DFT results

We ran r2SCAN meta-GGA on NdNiGa₄ in Cmcm and found that its shear modulus μ is 51.8 GPa, its tensile modulus is 131 GPa, its ν is 0.26, its calculated density is 7.59 g cm⁻³, its bulk modulus is 91.0 GPa and its universal anisotropy index A^U is 0.17.
We ran r²SCAN+rVV10 on Ga2TeSe2 in Cc and found that its shear modulus μ is 20.2 GPa, its tensile modulus is 50.1 GPa, its ν is 0.24, its calculated density is 5.16 g cm⁻³, its bulk modulus is 31.1 GPa and its universal anisotropy index A^U is 0.37.
When SrRuO₃ in Cmmm is calculated with r2SCAN meta-GGA, the shear modulus μ is 74.1 GPa, the tensile modulus is 192 GPa, the ν is 0.29, the calculated density is 6.53 g cm⁻³, the bulk modulus is 151 GPa and the universal anisotropy index A^U is 1.5. As measured, SrRuO3 (Pnma) has a shear modulus of 60.1 GPa (sound velocities), a Young's modulus of 161 GPa (sound velocities), a Poisson's ratio of 0.343 (polycrystal, 97% dense, ultrasonic pulse-echo) and a bulk modulus of 171.5 GPa (polycrystal, speeds of sound). As measured, SrRuO3 (orthorhombic perovskite, Pnma) has a density of 6518 kg/m³.
When ordered Hf₀.₅Ti₀.₅Ru in P4/mmm is calculated with r2SCAN meta-GGA, the shear modulus μ is 109 GPa, the tensile modulus is 280 GPa, the ν is 0.28, the calculated density is 11.4 g cm⁻³, the bulk modulus is 217 GPa and the universal anisotropy index A^U is 0.41.
We ran r2SCAN meta-GGA on Sc₂AlGe₂ in P4/mbm and found that its shear modulus μ is 63.7 GPa, its tensile modulus is 157 GPa, its ν is 0.24, its calculated density is 4.79 g cm⁻³, its bulk modulus is 99.3 GPa and its universal anisotropy index A^U is 0.37.
When Y₁₁Nb₃O₂₄ in P1 is calculated with r2SCAN meta-GGA, the shear modulus μ is 74.7 GPa, the tensile modulus is 193 GPa, the ν is 0.29, the calculated density is 5.36 g cm⁻³, the bulk modulus is 154 GPa and the universal anisotropy index A^U is 0.24.
We ran r2SCAN meta-GGA on La₃Mg₃Au₂In in P6̄2m and found that its shear modulus μ is 20.3 GPa, its tensile modulus is 54.2 GPa, its ν is 0.34, its calculated density is 7.05 g cm⁻³, its bulk modulus is 53.0 GPa and its universal anisotropy index A^U is 1.3.
When Pd₃Pt₄Sb in I4/mmm is calculated with r2SCAN meta-GGA, the shear modulus μ is 41.2 GPa, the tensile modulus is 116 GPa, the ν is 0.41, the calculated density is 16.1 g cm⁻³, the bulk modulus is 210 GPa and the universal anisotropy index A^U is 1.5.